| crystal | symmetry | case | method | result | measured |
|---|---|---|---|---|---|
| Cu₂UP₂O₁₀ | C2/m, #12 | biaxial ε∥ = +1%, (010) plane | DFT-PBEsol | lattice constant a 14.27 angstrom; cell length b 5.734 angstrom; unit cell dimension c 5.090 angstrom; density 4.906 g/cm3; average nearest-neighbour interatomic distance 1.652 angstrom; shortest center-to-vertex distance in the O coordination polyhedron 1.521 angstrom | Cu2UP2O10 (C2/m): a = 14.04, b = 5.76, c = 5.028 Å (on the paper's own axes) |
| Ag₆Au₂P | Immm, #71 | - | DFT-HSE06 | average volume per atom 17.4 A^3/atom | - |
| ScInGa2O6 | Imm2 | - | DFT-PBEsol | bulk elastic modulus 190 GPa | - |
| inverse Heusler Mn2CoGe | F-43m | +3.6% uniaxial strain along [110] | MACE-MPA-0 (machine-learned potential) | strain energy 10.12 meV per atom; uniaxial stress (+ tensile, − compressive) 7.538 GPa | - |
| PtSr₂H₄ | I4/mmm, #139 | - | vdW-DF-cx | direction-averaged hole mass mh (harmonic mean) 0.554 mₑ | - |
| ZnMg₃SeS₂Te | C2, #5 | - | mBJ | effective mass of electrons 0.31 mₑ | - |
| TiPbGeO₅ | C2/c, #15 | - | DFT-r2SCAN | median optical transition energy E_med 6.571 eV | - |
| Hg3ZnSTe3 | R3m | +1.8% shear strain between [11-20] and [0001] | r2SCANh | calculated bandgap 0.54 eV | - |